Calculated properties

KBiF6 (P312) / GGA-PBEsol (remark: doubtful) / volume per atom: 20.7 Å^3/atom [measured: KBiF6 (P-4c2): volume = 17.33 Å³/atom (diffraction)]
MgMo2Rh3 (P4/mmm) / MS-B86bl / volume per atom: 14.7 Å^3/atom
InCdGaF6 (P312) / r²SCAN / volume per atom: 17.1 Å^3/atom
NbCo5 (Cmmm) / HSE (remark: doubtful: the cell isn't fully relaxed) / volume per atom: 12.7 Å^3/atom
V2MoPd (P4/nmm) / MACE-MPA-0 (machine-learned potential) / volume per atom: 14.6 Å^3/atom
Cs2Ac2SeS3 (Pm) / r²SCAN / volume per atom: 36.2 Å^3/atom
A15 Nb3Si / HSE / volume per atom: 16.4 Å^3/atom [measured: Nb3Si (Pm-3m): volume = 18.79 Å³/atom (diffraction)]
ZnPt2In (Pmm2) / HSE12 / volume per atom: 16.0 Å^3/atom